Simulation summary

DFT (PBE) predicts that Al3CoNiRh [P4mm] has a DOS within ~0.2 eV of EF of 0.421 states/eV per atom, an electron spin polarization in an energy window around EF of 15.50 % and a largest local spin magnetic moment μ_spin of 0.462 Bohr magnetons.
LAK gives Cr3GaN [Pm-3m] (keeping the Co3GaN lattice) a DOS within ~0.2 eV of EF of 0.556 states/eV per atom, an electron spin polarization in an energy window around EF of -29.81 % and a largest local spin magnetic moment μ_spin of 2.210 Bohr magnetons.
DFT (PBE) gives IrPt3Si4 [Pm] a DOS within ~0.2 eV of EF of 0.244 states/eV per atom.
DFT (PBEsol) gives CdEu6In [P-6m2] (remark: doubtful) a DOS within ~0.2 eV of EF of 1.656 states/eV per atom and an electron spin polarization in an energy window around EF of 19.45 %.
DFT (LDA) gives Nb2TaTi [Pmmm] a DOS within ~0.2 eV of EF of 1.581 states/eV per atom and a ⟨vF⟩ of 4.212 10⁵ m/s.
DFT (PBE) gives La2NiO6Ti [P4/mmm] (keeping the La2NiHfO6 lattice) a DOS within ~0.2 eV of EF of 0.186 states/eV per atom, an electron spin polarization in an energy window around EF of -2.13 % and a largest local spin magnetic moment μ_spin of 1.046 Bohr magnetons. When unstrained La2NiO6Ti (P21/c) is measured, the ordered moment is 2.05 μB (for Ni, 1.5 K, neutron powder diffraction).
DFT (LDA) predicts that VSn2S5Se [P3m1] has a DOS within ~0.2 eV of EF of 0.251 states/eV per atom, an electron spin polarization in an energy window around EF of 89.01 % and a largest local spin magnetic moment μ_spin of 1.078 Bohr magnetons.
DFT (PBE) gives Hg3Pt2Sn [R3m] a DOS within ~0.2 eV of EF of 0.458 states/eV per atom.
DFT (r2SCAN) predicts that C4GeSi4Sn [P3m1] ((10-10)-plane biaxial strain: +2%, cell clamped out of plane) has a DOS within ~0.2 eV of EF of 0.101 states/eV per atom and an average in-plane stress (tensile positive) of 7.458 GPa.
vdW-DF-cx predicts that Ru (ruthenium metal) [P6_3/mmc] (remark: doubtful) has a DOS within ~0.2 eV of EF of 1.053 states/eV per atom.
DFT (LDA) gives InKSn [F-43m] (remark: doubtful) a DOS within ~0.2 eV of EF of 0.073 states/eV per atom.
vdW-DF-cx predicts that AgTi3Se6 [P-3m1] has a DOS within ~0.2 eV of EF of 0.454 states/eV per atom.